crystal & space group & method & remark & ΔHf [eV/atom] & observed \\
\hline
CdSnN2 (cadmium tin nitride) & No. 160 & DFT (PBE) & doubtful: it includes the strain energy of another functional's geometry & 0.40 & - \\
GeBi2Te4 & No. 119 & SevenNet-l3i5 (machine-learned potential) & - & -0.09 & GeBi2Te4 (alloy, R-3m): formation enthalpy -0.1688 eV/atom (quantitative DTA) \\
cubic Laves phase YNi2 & - & DFT (PBE) & - & -0.42 & - \\
RuCuAl & F-43m & DFT (LDA) & - & 0.33 & - \\
BiTaO4 (bismuth orthotantalate) & No. 65 & PW91 & - & -2.12 & - \\
Zr3HfCN3 & No. 38 & DFT (r2SCAN) & - & -1.76 & - \\
ordered Ge1.25Si0.75C & No. 6 & DFT (PBE) & - & 0.45 & - \\
K4CoSi2O7 & P-1 & PBE+U & - & -2.46 & - \\
LaZn3C2 & P6/mmm & DFT (PBEsol) & - & 0.62 & - \\
La2Cu2ZnSn & Pc & optB86b-vdW & doubtful: it includes the strain energy of another functional's geometry & -0.39 & - \\
Y3Sc2Ga3N8 & Cm & r2SCAN+rVV10 & - & -1.42 & - \\
GaLiC & No. 216 & BLYP & - & 0.04 & - \\
Pb2HfTiO6 & P4/mmm & DFT (r2SCAN) & - & -2.68 & - \\
Mn5Cr3O12 & No. 148 & PBE+U & - & -2.07 & - \\
YAgTi2O6 & I-42m & DFT (LDA) & - & -3.00 & - \\
M'-type yttrium orthotantalate & - & DFT (PBE) & doubtful: it includes the strain energy of another functional's geometry & -3.35 & formation enthalpy -2067 kJ/mol (M' monoclinic, powder, 298 K, oxide melt solution calorimetry with literature oxide enthalpies) \\